Computed values

fluorite-type titanium dihydride | DFT-r2SCAN (remark: the magnetic order is undecided) | magnetic moment: 0.08 μB per atom
UPdO<sub>4</sub> [P2<sub>1</sub>/c] | DFT-r2SCAN | volume: 13.8 Å³ per atom
KUO3 [Pm-3m] | r²SCAN+U | magnetic moment: 0.00 μB per atom
Fe<sub>2</sub>NiLi<sub>2</sub>O<sub>5</sub> [C2/c] | r²SCAN+U | density: 4.91 g/cm³ | energy above competing phases: 4 meV/atom
Rb<sub>3</sub>BAs<sub>2</sub> [C2/c] | HSEsol | formation energy: -0.38 eV per atom
orthorhombic perovskite sodium iron trifluoride | a study of an altermagnet's splitting in HSE06 (with r²SCAN+rVV10's k-mesh correction) (remark: from a coarse k-mesh) | mean altermagnetic splitting in HSE06: 0.003 eV
Na<sub>2</sub>SiN<sub>2</sub> [Ibam] | an optimally tuned hybrid | calculated band gap: 4.70 eV
samarium oxybromide [P4/nmm] | rev-vdW-DF2 | volume: 20.6 Å³ per atom; vs measured: volume 20.50 Å³/atom (diffraction)
VPO4·H2O [C2/c] | DFT-r2SCAN | largest atomic moment: 1.51 μB | magnetisation: 0.27 T | lead of parallel spins over the best other order: 1 meV per magnetic atom
Sr6Mn3O10 [Immm] | r²SCAN+U | largest atomic moment: 3.57 μB | magnetisation: 0.00 T | size of the spin polarisation at Fermi level: 0.0 % | lead of parallel spins over the best other order: -109 meV per magnetic atom
InMg<sub>3</sub>NaTe<sub>5</sub> [C222<sub>1</sub>] | r²SCAN+rVV10 | magnetic moment: 0.00 μB per atom
ZrSc<sub>3</sub>CaSi<sub>5</sub> [P2<sub>1</sub>/m] | DFT-PBE | formation energy: -0.74 eV per atom
ZnDyCsTe<sub>3</sub> [Cmcm] | DFT-r2SCAN | volume: 36.8 Å³ per atom; vs measured: volume 35.46 Å³/atom (153 K, diffraction)
TaInO<sub>3</sub> [P4mm] | DFT-PBE | volume: 16.7 Å³ per atom
Ho3Au5Sb4 [P-43m] | DFT-r2SCAN | volume: 24.8 Å³ per atom
KHBOF<sub>3</sub> [P2<sub>1</sub>] | r²SCAN+rVV10 | density: 2.50 g/cm³ | energy above competing phases: 24 meV/atom | cohesive energy: 4.85 eV/atom
cubic pyrochlore Os<sub>2</sub>Ca<sub>2</sub>O<sub>7</sub> | DFT-r2SCAN | volume: 12.3 Å³ per atom; vs measured: Os2Ca2O7 (Imma): volume 12.22 Å³/atom (diffraction)
VTiF<sub>6</sub> [P-31c] | DFT-PBE | formation energy: -3.12 eV per atom
CrBeHgF<sub>4</sub> [P4/n] | DFT-r2SCAN | largest atomic moment: 2.88 μB | magnetisation: 0.00 T | lead of parallel spins over the best other order: -125 meV per magnetic atom
HoAu4 [P21/m] | DFT-PBE | volume: 19.5 Å³ per atom; vs measured: HoAu4 (I4/m): volume 18.48 Å³/atom (diffraction)
rock salt sodium fluoride, element: Na, temperature: 800, vacancies: 2 | PET-MAD, by classical dynamics (remark: an upper limit) | log10 of Na's tracer diffusion coefficient (or its upper limit) at 800 K with 2% of its sites empty, in dynamics under a universal potential: -7.53 cm²/s | log10 of Na's ionic conductivity (or its upper limit) at 800 K with 2% of its sites empty, in dynamics under a universal potential: -2.38 S/cm
InScNa<sub>2</sub>Br<sub>6</sub> [P-3] | r²SCAN+rVV10 | volume: 30.4 Å³ per atom
Cr3ReB2 [Fdd2], no spin | DFT-r2SCAN | volume: 9.8 Å³ per atom
TaTl<sub>3</sub>O<sub>4</sub> [Pmn2<sub>1</sub>] | DFT-HSE06 | volume: 24.9 Å³ per atom